triclinic SnAg$_{2}$BaSe$_{3}$Te (P1, #1) was studied in hybrid DFT (HSE06), where its calculated band gap equals 1.08 eV.

As measured, unstrained Sr2Ta2O7 (Cmc21) has a volume of 13.84 Å³/atom (diffraction). Within SevenNet-l3i5 (machine-learned potential), orthorhombic Sr$_{2}$Ta$_{2}$O$_{7}$ (strontium pyrotantalate) (Cmc2$_{1}$, #36) (+2% biaxial strain in the (001) plane) is found to have a volume of 14.8 Å³/atom.

Within DFT-PBEsol, K5AgO2Se (P4/mmm) is found to have a calculated smallest direct gap of 1.681 eV.

trigonal Cr$_{6}$N (P$\bar{3}$1m, #162) was studied in SevenNet-l3i5 (machine-learned potential), where its energy of formation equals -0.04 eV/atom.

Within DFT-PBEsol, monoclinic Pt$_{5}$Fe (C2/m, #12) (+2% biaxial strain in the (100) plane) is found to have a density of states within about 0.2 eV of the Fermi level of 1.118 states/eV per atom, a spin polarisation near the Fermi level of -9.01 %, a largest spin moment on one atom of 3.148 μB, an energy relative to the unstrained cell of 9.886 meV/atom and a mean in-plane stress, positive in tension of 5.116 GPa.

Within PBEsol+DMFT, cubic PtIrTi$_{6}$ (Pm$\bar{3}$, #200) is found to have a largest lasting moment of a d shell in the paramagnet of 0.199 μB, a largest instantaneous moment of a d shell of 1.637 μB and a mass enhancement of the quasiparticles of 1.209.

Within vdW-DF, tetragonal ZrSiS (zirconium silicon sulfide) (P4/nmm, #129) is found to have a lowest optical phonon at the zone centre (negative if imaginary) of 119.0 cm⁻¹.

Within OFR2, triclinic SrSbVO$_{5}$ (P$\bar{1}$, #2) is found to have a calculated band gap of 2.55 eV.

trigonal Mn$_{3}$Fe$_{7}$ (P3m1, #156) was studied in optB88-vdW, where its density of states within about 0.2 eV of the Fermi level equals 1.251 states/eV per atom.

orthorhombic ordered ZnS$_{0.25}$Se$_{0.75}$ (Amm2, #38) (-1.5% uniaxial strain along [010]) was studied in DFT-PBEsol, where its volume equals 21.5 Å³/atom.

hexagonal GaSn$_{2}$Ti$_{3}$Zr$_{3}$ (P$\bar{6}$2m, #189) was studied in PET-OMat-S (machine-learned potential), where its elastic constant C44 equals 78.98 GPa, its Poisson's ratio (Hill average) equals 0.274, its longitudinal speed of sound in a polycrystal equals 5.288 km/s, its transverse speed of sound in a polycrystal equals 2.949 km/s and its elastic Debye temperature equals 358.1 K.

hexagonal FeZr$_{2}$N (P6$_{3}$/mmc, #194) was studied in TM, where its volume equals 14.7 Å³/atom.

In experiments on WSSe (P3m1), the optical gap is 1.84 eV (film, 1 layer, photoluminescence band centre). WSSe (P3m1) was studied in TASK, where its calculated band gap equals 0.42 eV.

Within hybrid DFT (HSE06), monoclinic ZrHfMg$_{2}$N$_{4}$ (P2/m, #10) (+2% biaxial strain in the (001) plane, other dimensions held) is found to have a mean distance to the nearest neighbour of 2.245 Å, a shortest distance from Zr to its first shell of neighbours of 2.226 Å and a longest distance from Zr to its first shell of neighbours of 2.230 Å.

Within DFT-PBEsol, TaNbBi2P2 (Pm) is found to have a bulk modulus of 89 GPa.

tetragonal Al$_{4}$Ni$_{2}$PtIr (I4mm, #107) was studied in MACE-MPA-0 (machine-learned potential), where its elastic constant C44 equals 95.65 GPa, its Poisson's ratio (Hill average) equals 0.379, its longitudinal speed of sound in a polycrystal equals 5.170 km/s, its transverse speed of sound in a polycrystal equals 2.281 km/s and its elastic Debye temperature equals 323.7 K.

Within PET-OMat-S (machine-learned potential), cubic SnCuPtSc (F$\bar{4}$3m, #216) (remark: without LO-TO splitting) is found to have a top optical phonon of 209 cm-1.

Within PET-OMat-S (machine-learned potential), trigonal TiV$_{2}$Si$_{2}$C$_{5}$ (P3m1, #156) is found to have a volume of 11.5 Å³/atom.

As measured, SiS2 (I-42d) has a volume of 21.34 Å³/atom (diffraction). Within DFT (r2SCAN), SiS2 (C2/m) (remark: doubtful: it relaxed to a cell whose proportions differ from the given one's by over 8%) is found to have a volume of 19.1 Å³/atom.

orthorhombic SnCdCu$_{2}$O$_{4}$ (Imm2, #44) was studied in DFT (r2SCAN) (remark: not the ground state), where its net moment equals 0.25 μB/atom.

Fe3RhPt2 (P3m1) was studied in HISS, where its calculated band gap equals 0.00 eV.

Within AM05, Cs2InCl5 (P4/mmm) is found to have a calculated band gap of 3.05 eV.

Hg4S2SeTe (P-4m2) was studied in DFT (r2SCAN), where its elastic constant C44 equals 5.73 GPa and its longitudinal speed of sound in a polycrystal equals 2.854 km/s.

tetragonal CoCr$_{8}$ (I4/mmm, #139) was studied in DFT-PBEsol, where its energy of formation equals 0.07 eV/atom.